First-principles data

HISS gives FrPtO2 (Cmcm) a volume of 26 Å3/atom.
LDA gives 2H-Si$_{0.5}$Ge$_{0.5}$ (at 1.5 GPa) a volume of 21 Å3/atom.
HSE06+D3(BJ) gives rhombohedral SnMoS$_4$ (#160) a volume of 19 Å3/atom.
PBEsol gives tetragonal Ti$_4$AlAg$_3$ (#139) a volume of 16 Å3/atom.
MS-B86bl gives cubic NbMn$_4$Al (#216) (remark: doubtful) a volume of 12 Å3/atom.
HSE06 predicts that tetragonal RbCaSb (#129) has a volume of 41 Å3/atom.
PET-OMAD-S (machine-learned potential) predicts that PdCuSn2 (Fm-3m) has a volume of 18 Å3/atom.
SevenNet-0 (machine-learned potential) gives orthorhombic Zr$_2$MgAl (#47) (remark: doubtful: it relaxed to a cell whose proportions differ from the given one's by over 8%) a volume of 21 Å3/atom.
MS-B86bl predicts that hexagonal yttrium monoxide (#194) has a volume of 14 Å3/atom.
PET-MAD-S 1.6 (machine-learned potential) predicts that Bi2Pd (C2/m) has a volume of 26 Å3/atom. In experiments on Bi2Pd (I4/mmm), the volume is 24.46 Å³/atom (diffraction).
MS1 predicts that orthorhombic BaSr$_2$S$_3$ (#71) has a volume of 32 Å3/atom.
EAM (force field) predicts that cubic Ta$_3$Pt (#223) has a volume of 18 Å3/atom.
PBEsol predicts that Y4AsTe3 (Cmmm) has a volume of 27 Å3/atom.
PBEsol predicts that monoclinic ordered In$_{0.5}$Al$_{0.25}$Ga$_{0.25}$S (#8) ((010) plane strained biaxially by -0.5%) has a volume of 23 Å3/atom.
HSEsol predicts that tetragonal AlHfPd$_2$ (#123) has a volume of 16 Å3/atom.
r2SCAN predicts that orthorhombic Rb$_2$Cu$_2$OSe (#38) has a volume of 28 Å3/atom.
MACE-MPA-0 (machine-learned potential) gives monoclinic LaBiO$_2$Se (#11) a volume of 21 Å3/atom.
PBEsol gives orthorhombic YSc$_2$InN$_4$ (#47) ((010) plane strained biaxially by +1.5%) a volume of 13 Å3/atom.
r2SCAN gives rhombohedral Zr$_3$Si$_4$C$_7$ (#160) a volume of 13 Å3/atom.
PBEsol predicts that orthorhombic Ta$_4$CN$_3$ (#35) has a volume of 11 Å3/atom.
r2SCAN predicts that hexagonal Nb$_2$CuC (#194) has a volume of 14 Å3/atom.
PBEsol gives O3-NaCoO2 (R-3m) a volume of 9 Å3/atom.
r²SCAN+D4 predicts that Cs2LaBiS4 (P2/m) has a volume of 31 Å3/atom.
r2SCAN predicts that cubic Au$_3$VSe$_4$ (#215) ((110) plane strained biaxially by +1.5%) has a volume of 28 Å3/atom.